Ta5Fe(101) surface (#123), slab thickness = 12.1 Å | r²SCAN+rVV10 | net magnetization: 0.1 μB per atom
Mg4Pt2Ga3 (#12) | MACE-MPA-0 (machine-learned potential) | lowest zone-center optical phonon frequency (negative if imaginary): 55.27 cm⁻¹
Sn3O4 (#14), Sn-site W (6-fold site), substitution level 1/12 | HSE06 (remark: doubtful: the moment doesn't fit the electron count, so bands are partly filled on this k-mesh) | theoretical largest energy gap near the Fermi level: 1.016 eV | theoretical occupied-unoccupied gap: 0.000 eV | total magnetic moment per cell: 1.5 μ_B | maximum atom-resolved spin moment: 0.697 μ_B [experiment: Sn3O4 (P21/c): band gap 2.46 eV (powder, nanostructure, UV-vis diffuse reflectance)]
WPt12(001) surface (#204), slab thickness = 3.7 Å | BLYP | electronic DOS in a window of about ±0.2 eV centered on the Fermi energy: 1.702 states/eV per atom